Measurements on NdB6 (Pm-3m) find a C11 of 469 GPa (single crystal, 200 K, ultrasonic) and a C12 of 73 GPa (single crystal, 200 K, ultrasonic). According to BLYP, NdB6 (Pm-3m) has a shear modulus (isotropic average) of 106 GPa, a tensile modulus (isotropic) of 263 GPa, a Poisson's ratio (polycrystalline average) of 0.237, a c11 of 437 GPa, a c12 of 31.4 GPa and a c13 of 31.4 GPa.
Experiment gives ZrB2 (P6/mmm) a shear modulus of 220 GPa (ceramic), a Young's modulus of 450 GPa (ceramic), a Poisson's ratio of 0.144 (AlB2 type), a C11 of 567.8 GPa (single crystal, 300 K), a C12 of 56.9 GPa (single crystal, 300 K) and a C13 of 120.5 GPa (single crystal, 300 K). According to BLYP, AlB2-type ZrB2 (P6/mmm) has a shear modulus (isotropic average) of 205 GPa, a tensile modulus (isotropic) of 470 GPa, a Poisson's ratio (polycrystalline average) of 0.146, a c11 of 514 GPa, a c12 of 62.6 GPa and a c13 of 113 GPa.